[r2SCAN+rVV10] orthorhombic CaVSb₃ [Pbcm, no. 57]: volume per atom = 25.2 Å³ per atom
[r2SCAN meta-GGA] monoclinic NaCd(CO₃)₂ [C2/c, no. 15]: volume per atom = 12.2 Å³ per atom
[r2SCAN meta-GGA] RaRh4O8 [R-3m]: volume per atom = 15.8 Å³ per atom
[r2SCAN meta-GGA] hexagonal YFe₃Ga₂ [P6/mmm, no. 191]: volume per atom = 15.5 Å³ per atom
[r2SCAN meta-GGA] monoclinic Ca₂Pt₂Bi [C2/c, no. 15]: volume per atom = 23.2 Å³ per atom
[r2SCAN+U] trigonal Rb₃Mn₂SnF₉ [P3̄m1, no. 164]: volume per atom = 16.9 Å³ per atom
[r2SCAN meta-GGA] VPd2Au2 [I4/mmm]: volume per atom = 15.8 Å³ per atom
[r2SCAN meta-GGA] tetragonal Sr₂Pd₄Ga₃Sn [P4̄m2, no. 115]: volume per atom = 20.7 Å³ per atom
[r2SCAN meta-GGA] tetragonal Ca₈Al [I4/mmm, no. 139]: volume per atom = 37.6 Å³ per atom
[r2SCAN+rVV10] HgGe4Br8 [C2/m]: volume per atom = 31.1 Å³ per atom
[r2SCAN+rVV10] tetragonal Ba₈Bi₅As [I4̄, no. 82]: volume per atom = 41.1 Å³ per atom
[r2SCAN meta-GGA] orthorhombic LaNbPt₂Sn₂ [Pmn2₁, no. 31]: volume per atom = 23.5 Å³ per atom
[r2SCAN meta-GGA] Ba3La2(CO3)5F2 [C2/m]: volume per atom = 13.4 Å³ per atom [measured: volume 13.46 Å³/atom (diffraction)]
[r2SCAN meta-GGA] hexagonal Hf₃Ti₂Al₃ [P6₃/mcm, no. 193]: volume per atom = 18.7 Å³ per atom
[r2SCAN meta-GGA] Ti2VAuC [P4/mmm]: volume per atom = 14.0 Å³ per atom
[r2SCAN meta-GGA] trigonal TiPt₃Zn₂ [P3̄m1, no. 164]: volume per atom = 14.7 Å³ per atom
[r2SCAN meta-GGA] monoclinic Hf₂Nb₃Ga₄ [P2₁/c, no. 14]: volume per atom = 17.6 Å³ per atom
[r2SCAN meta-GGA] trigonal Sc₃MgGa₂ [P3̄m1, no. 164]: volume per atom = 19.7 Å³ per atom
[r2SCAN meta-GGA] Mg17Al11Si [Cm]: volume per atom = 19.6 Å³ per atom
[r2SCAN+U+rVV10] cubic Cs₂RbCoCl₆ [Fm3̄m, no. 225]: volume per atom = 29.6 Å³ per atom
[r2SCAN meta-GGA] NbVZn4 [F-43m]: volume per atom = 14.3 Å³ per atom
[r2SCAN+rVV10] trigonal CsCdInCl₆ [P312, no. 149]: volume per atom = 33.0 Å³ per atom
[r2SCAN meta-GGA] hexagonal Sc₃Al [P6₃/mmc, no. 194]: volume per atom = 21.9 Å³ per atom
[r2SCAN meta-GGA] tetragonal Ti₅NbZn₂ [I4/mmm, no. 139]: volume per atom = 16.5 Å³ per atom